DFT results

[r²SCAN] cubic titanium (Pm-3n): cell volume per atom = 18 Å³ per atom [experiment: Ti (P63/mmc): volume = 17.64 Å³/atom (diffraction)]
[PBEsol] monoclinic Sn2Pb3CdS6 (Pm), at 6 GPa: cell volume per atom = 22 Å³ per atom
[r²SCAN] rhombohedral NbLaCa2O6 (R3), at 8 GPa: cell volume per atom = 14 Å³ per atom
[vdW-DF3-opt2] monoclinic BaCO3 (P21/m): cell volume per atom = 16 Å³ per atom [experiment: BaCO3 (Pnma): volume = 15.23 Å³/atom (298 K, diffraction)]
[WC] hexagonal InZr3 (P63/mmc): cell volume per atom = 22 Å³ per atom [experiment: InZr3 (Pm-3m): volume = 22.18 Å³/atom (diffraction)]
[PET-MAD-S 1.6+D3(BJ) (machine-learned potential)] Ca3MgPAsI2 (Pm): cell volume per atom = 29 Å³ per atom
[PBEsol] Ta2Mo3W (Cmmm): cell volume per atom = 16 Å³ per atom
[PBEsol] monoclinic ordered CdGeAs1.5P0.5 (C2): cell volume per atom = 24 Å³ per atom
[r2SCAN+rVV10] LaPtIn3 (I4mm): cell volume per atom = 25 Å³ per atom
[GFN1-xTB (tight binding)] Ti4NbC4 (I4/m): cell volume per atom = 10 Å³ per atom
[r2SCAN+rVV10+SOC] rhombohedral RhLiNa2Cl6 (R3), under uniaxial strain of -0.8% in the [0001] direction: cell volume per atom = 23 Å³ per atom
[MACE-MPA-0 (machine-learned potential)] tetragonal Sn3SSeTe (I4mm): cell volume per atom = 29 Å³ per atom
[HISS] rhombohedral ordered Ga0.25Al0.75Sb (R3m): cell volume per atom = 29 Å³ per atom
[r²SCAN] tetragonal RhFe2Ta (I4/mmm): cell volume per atom = 14 Å³ per atom
[r²SCAN] half-Heusler ZrIrAs (F-43m): cell volume per atom = 19 Å³ per atom
[EAM (force field)] TaPdCu (P-6m2): cell volume per atom = 15 Å³ per atom
[r2SCAN+D4] trigonal Cu9Au2Al (P-3m1): cell volume per atom = 13 Å³ per atom
[PET-OMat-S (machine-learned potential)] tetragonal AgRbH3 (I4/mmm): cell volume per atom = 16 Å³ per atom
[PBEsol] rhombohedral Na3K3SbAs2H3 (R3): cell volume per atom = 25 Å³ per atom
[LDA] tetragonal SnInPd (P42/mmc): cell volume per atom = 21 Å³ per atom
[r2SCAN+rVV10] NaAg3ZrSe4 (P-43m): cell volume per atom = 27 Å³ per atom
[r²SCAN] tetragonal Al2GaAs3 (I-4m2), -1.2% isotropic strain within the (110) plane: cell volume per atom = 23 Å³ per atom
[PBEsol+D3] CuCNS (P63mc): cell volume per atom = 16 Å³ per atom [experiment: CuCNS (Pbca): volume = 16.53 Å³/atom (diffraction)]
[PBEsol] Hg3S2Te (I-4m2): cell volume per atom = 28 Å³ per atom
[rev-vdW-DF2] tetragonal Ga4CuAg (P4/mmm): cell volume per atom = 18 Å³ per atom
[PBEsol] monoclinic Sn6S3TeSe2 (Cm): cell volume per atom = 26 Å³ per atom
[PET-OMAD-S (machine-learned potential)] cubic ordered Mg0.75Zn0.25O (P-43m), at 4 GPa: cell volume per atom = 12 Å³ per atom
[PET-OMat-S (machine-learned potential)] wurtzite CdSe (P63mc), -1.5% biaxial strain in the (11-20) plane: cell volume per atom = 29 Å³ per atom [experiment: unstrained CdSe (P63mc): volume = 28.05 Å³/atom (diffraction)]
[PBEsol] hexagonal GaBa3N3 (P63/m): cell volume per atom = 22 Å³ per atom
[vdW-DF3-opt1] trigonal Ga2Au2ScCa (P-3m1), at 2 GPa: cell volume per atom = 19 Å³ per atom
[rev-vdW-DF2] orthorhombic ordered In0.5Al0.5As0.5Sb0.5 (P2221): cell volume per atom = 29 Å³ per atom
[PET-OMat-S (machine-learned potential)] GaAl3P3Sb (Cm), -2% uniaxial strain along [010]: cell volume per atom = 23 Å³ per atom